DFT results

Within DFT (r2SCAN), LaTiSbO6 (P2/m) is found to have a volume of 14 Å³ per atom.
Within r²SCAN+rVV10, a neutral S vacancy (VS) in Bi₃SbS₆ (P2₁/m) is found to have a change of the net moment by a vacancy of 0.00 μB.
Within DFT (r2SCAN), Sn₇Nb₁₂Ta₁₂C₁₂ (P-6m2) is found to have a density of 10.88 g/cm³, a cohesive energy of 7.17 eV/atom and a states at Fermi level of 0.52 per eV per atom.
Within DFT (r2SCAN), TcLa₁₅O₁₅Se₄S₈F(203) surface (Pm) (remark: may be polar) is found to have a surface energy of 0.7 J/m².
Within DFT (r2SCAN), Hf₃Si₃As₂Te (P4/nmm) is found to have a shear modulus of 51 GPa and a Young's modulus of 121 GPa.
Within DFT (r2SCAN), BeHfGe (P6₃/mmc) is found to have a magnetic moment of 0.0 μB per atom.
Ti₃Al₃La₅O₁₈ (P-1) was studied in hybrid DFT (HSE06), where its calculated band gap equals 4.8 eV.
KBiSe2 (R-3m) was studied in DFT (r2SCAN), where its bulk modulus equals 36 GPa.
Within DFT (r2SCAN), ZrMo3N6 (P63/mcm) is found to have a density of 6.52 g/cm³, a cohesive energy of 5.90 eV/atom and a states at Fermi level of 0.27 per eV per atom.
TiZr₂C₃(131) surface (C2/m) was studied in DFT (r2SCAN), where its work function equals 4.2 eV.
Within r²SCAN+rVV10, HgPd₉Ba₂(20-21) surface (P-6m2) is found to have a surface energy of 1.4 J/m².
Within r²SCAN+rVV10, In₃₁MnAs₃₁Te (R3m) is found to have a volume of 28 Å³ per atom.
molybdenum sulfide selenide (MoSeS) (Pnnm) was studied in DFT (r2SCAN), where its formation energy equals -0.9 eV per atom.
FeSiP₆(22-1) surface (C2/m) (spin polarisation off) was studied in DFT (r2SCAN), where its surface energy equals 1.1 J/m².
Cs2HfCl6 (Fm-3m) was studied in hybrid DFT (HSE06), where its calculated band gap equals 5.5 eV. As measured, Cs2HfCl6 (Fm-3m) has an optical gap of 5.6 eV (powder, photoluminescence excitation maximum of the intrinsic 375 nm emission).
Within DFT (r2SCAN), Ba2Ir3O9 (P-62c) (remark: the magnetic order is undecided) is found to have a magnetic moment of 0.1 μB per atom.
Within G0W0 with spin-orbit coupling, KBiS2 (R-3m) is found to have a calculated band gap of 1.8 eV. When it is measured, the optical gap is 1.55 eV (at room temperature, by diffuse reflectance, on a powder).
PtZrGe(001) surface (Pnma) was studied in the study of adsorption in HSE06+D4 (starting from r²SCAN's structures), where its adsorption energy of OH by HSE06+D4 equals -1.27 eV.
Pt₂Mg (Fd-3m) was studied in DFT (r2SCAN), where its shear modulus equals 57 GPa and its Young's modulus equals 154 GPa.
Y7Cr8O24 (Pm) was studied in DFT (r2SCAN), where its density equals 5.53 g/cm³, its energy above competing phases equals 37 meV/atom and its cohesive energy equals 6.24 eV/atom.
A neutral O vacancy (VO) in ZrPb₂O₆ (Pbcn) (O-rich regime) was studied in DFT (r2SCAN), where its formation energy equals 1.8 eV.
Sn₃Pt₂Zr (P-4m2) was studied in r²SCAN+rVV10, where its volume equals 22 Å³ per atom.
Ca₁₀CoCr₉O₄₀ (P1) was studied in r²SCAN+U (remark: the magnetic order is undecided), where its largest atomic moment equals 2.59 μB, its magnetisation equals 0.00 T and its lead of parallel spins over the best other order equals -1 meV per magnetic atom.
Within DFT (r2SCAN), aluminum selenide (Al₂Se₃) (Cc) is found to have a bulk modulus of 33 GPa.